{"formula": "In4Ga3P6Sb", "sg": "R3m", "xc": "HISS+SOC", "calculated band-gap energy [eV]": 0.40}
{"formula": "AlAuB4", "sg": "P6/mmm", "case": "at 3 GPa", "xc": "MS2", "calculated band-gap energy [eV]": 0.00}
{"formula": "SrPtSbAs", "sg": "Pm", "xc": "GGA-PBEsol", "calculated band-gap energy [eV]": 0.00}
{"formula": "C3H4I2O2", "sg": "P21/c", "case": "at p = 0.5 GPa", "xc": "rVV10", "calculated band-gap energy [eV]": 2.37}
{"formula": "ordered Cd0.5Zn0.5Te", "sg": "Pna21", "xc": "MS-B86bl", "calculated band-gap energy [eV]": 1.11}
{"formula": "Ba2AuCuP2", "sg": "P-6m2", "case": "at p = 6 GPa", "xc": "MS2", "calculated band-gap energy [eV]": 0.00}
{"formula": "C8H10BrNO", "sg": "P-1", "xc": "HSE06+D3", "calculated band-gap energy [eV]": 3.76}
{"formula": "CaGeAs2", "sg": "I-42d", "xc": "HSE", "calculated band-gap energy [eV]": 0.85}
{"formula": "Co3In2", "sg": "P4/mmm", "xc": "r²SCAN", "calculated band-gap energy [eV]": 0.00}
{"formula": "BaSi7P10", "sg": "P1", "case": "+0.8% biaxial strain parallel to (001)", "xc": "PBE0", "calculated band-gap energy [eV]": 2.07}
{"formula": "Pb2Mg2SSe3", "sg": "P4mm", "case": "(110) in-plane biaxial strain of +3%, no out-of-plane cell relaxation", "xc": "HSE", "calculated band-gap energy [eV]": 1.42}
{"formula": "ZnZrPd2", "sg": "P63/mmc", "xc": "vdW-DF-cx", "calculated band-gap energy [eV]": 0.00}
{"formula": "SnZnSe2", "sg": "P3m1", "xc": "rev-vdW-DF2", "calculated band-gap energy [eV]": 0.24}
{"formula": "Hf2Ge", "sg": "I4/mcm", "case": "(110) in-plane biaxial strain of +1.6%, no out-of-plane cell relaxation", "xc": "HISS+SOC", "calculated band-gap energy [eV]": 0.00, "experiment": "unstrained Hf2Ge (I4/mcm): band gap = 0 eV (metallic, no gap)"}
{"formula": "ordered Sr0.2Ca0.8Ag", "sg": "P4/mmm", "case": "+1% biaxial strain parallel to (001)", "xc": "r²SCAN", "calculated band-gap energy [eV]": 0.00}
{"formula": "Ag2Te3", "sg": "Fdd2", "xc": "WC", "calculated band-gap energy [eV]": 0.00}
{"formula": "ZnCd4S4Se", "sg": "P1", "case": "-1% [010] uniaxial strain", "xc": "sX-LDA", "calculated band-gap energy [eV]": 1.73}
{"formula": "Ca2MgSe3", "sg": "Immm", "xc": "WC", "calculated band-gap energy [eV]": 2.19}
{"formula": "NaBi2NbSe6", "sg": "C2/m", "xc": "HSE", "calculated band-gap energy [eV]": 0.64}
{"formula": "ZnO", "sg": "R3m", "case": "(10-10) in-plane biaxial strain of -3%, no out-of-plane cell relaxation", "xc": "HSE", "calculated band-gap energy [eV]": 2.52, "experiment": "unstrained ZnO (phase not stated): band gap = 3.37 eV (intrinsic ZnO)"}
{"formula": "WS2", "sg": "P-6m2", "case": "at p = 1 GPa", "xc": "HSE06+D3", "calculated band-gap energy [eV]": 1.65, "experiment": "WS2 (P-6m2): optical gap = 2.02 eV (film, 1 layer, photoluminescence band centre)"}
{"formula": "pentaerythritol (C5H12O4)", "case": "at p = 4 GPa", "xc": "MS-B86bl", "calculated band-gap energy [eV]": 5.98}
{"formula": "wurtzite ZnTe", "case": "+1% [11-20] uniaxial strain", "xc": "rMGGAC", "calculated band-gap energy [eV]": 2.47, "experiment": "ZnTe (P63mc): band gap = 2.3 eV (nanostructure, micro-photoluminescence of single nanowires at room temperature)"}
{"formula": "LiSbF6", "sg": "Fm-3m", "xc": "HSE", "calculated band-gap energy [eV]": 6.90}
{"formula": "TiPd2Ag4", "sg": "C2/m", "case": "+1% [010] uniaxial strain", "xc": "OFR2", "calculated band-gap energy [eV]": 0.00}
{"formula": "SnMo2Se4Te2", "sg": "Cm", "xc": "HISS", "calculated band-gap energy [eV]": 0.00}
{"formula": "Nb2WVSe8", "sg": "Cmmm", "xc": "HSE", "calculated band-gap energy [eV]": 0.00}
{"formula": "In5P3Sb2", "sg": "Imm2", "case": "+1.5% biaxial strain in the (001) plane", "xc": "GGA-PBEsol", "calculated band-gap energy [eV]": 0.00}
{"formula": "wurtz-stannite Cu2CdSiS4", "case": "at p = 7.5 GPa", "xc": "GGA-PBEsol", "calculated band-gap energy [eV]": 1.40, "experiment": "Cu2CdSiS4 (Pmn21) at ambient pressure: band gap = 2.52 eV (powder, UV/Vis/NIR diffuse reflectance)"}
{"formula": "Co6Mg3Al2Si", "sg": "Immm", "case": "at p = 4.5 GPa", "xc": "HSEsol", "calculated band-gap energy [eV]": 0.00}
{"formula": "HfZr2SiO8", "sg": "Pmmn", "xc": "AM05", "calculated band-gap energy [eV]": 2.55}
{"formula": "In2Al4As5Bi", "sg": "P3m1", "case": "-1.5% biaxial strain in the (0001) plane", "xc": "HSE", "calculated band-gap energy [eV]": 0.45}